| formula | space group | case | method | remark | result | expt. |
|---|---|---|---|---|---|---|
| Sr2CN2Cl2 | C2/m | (100) surface, 9.5 Å film | HSE06@PBE | - | ionization energy 5.47 eV | - |
| CdZnO2 | R3m | - | mBJ | - | computed widest gap near the Fermi level 1.656 eV; computed gap between filled and empty levels 1.656 eV | - |
| diamond cubic elemental silicon | Fd-3m | (111) surface, 6.3 Å film, hydrogen-capped | r2SCAN meta-GGA | - | computed band gap 1.65 eV | bulk Si (diamond cubic, Fd-3m): band gap = 1.12 eV (300 K, absorptance spectroscopy with Tauc analysis) |
| matlockite-type BaFCl | P4/nmm | - | DFT (PBE) | - | lattice constant a 4.443 Å; lattice constant c 7.346 Å | a = 4.394 Å |
| Sn3CSi20 | P3m1 | - | GFN1-xTB (tight binding) | - | volume 21.6 Å³/atom | - |
| VTaC2 | R-3m | (10-10) surface, 5.3 Å film | DFT (PBE) | - | surface energy 3.21 J/m2 | - |
| Co3RhAl4 | Im-3m | In substituting for Al, 1 in 16 | SevenNet-0 (machine-learned potential) | - | substitution energy 1.92 eV | - |
| WS3 | P4/ncc | - | PBE+D3(BJ) | - | volume 23.4 Å³/atom | - |
| InAl5P6 | P3m1 | neutral missing aluminum atom (site 1 of 5), 48-atom cell | r2SCAN meta-GGA | - | mean outward shift of the defect site's first shell of neighbours 0.041 Å; largest shift of a host atom 0.347 Å | - |
| In8SeS7 | Cm | - | PET-MAD-S 1.6 (machine-learned potential) | - | volume 25.1 Å³/atom | - |
| TiSn3S8 | R-3m | neutral Sn vacancy, 24-atom cell, from the pure elements | MACE-MPA-0 (machine-learned potential) | - | formation energy 2.38 eV | - |
| Li2TaNbO6 | R3 | substitutional zinc on the lithium site (site 1 of 2), 1 in 8 | DFT (PBE) | doubtful | net spin moment of the cell 0.256 μB; largest spin moment on one atom 0.051 μB | - |
| PdNiGeSi | Pmc21 | (010) surface, 17.7 Å film | DFT-LDA | - | density of states within about 0.2 eV of the Fermi level 0.373 states/eV per atom | - |
| HfZr3O8 | Amm2 | neutral O vacancy (site 6 of 6), 24-atom cell | r2SCAN meta-GGA | - | computed widest gap near the Fermi level 3.035 eV; computed gap between filled and empty levels 1.353 eV | - |
| LaScH4 | R-3m | neutral missing scandium atom, 24-atom cell | DFT (PBE) | - | density of states within about 0.4 eV of the Fermi level 0.266 states/eV per atom | - |
| TiPdPt2Si3Ge | Pm | - | DFT-LDA | - | density of states within about 0.4 eV of the Fermi level 0.498 states/eV per atom | - |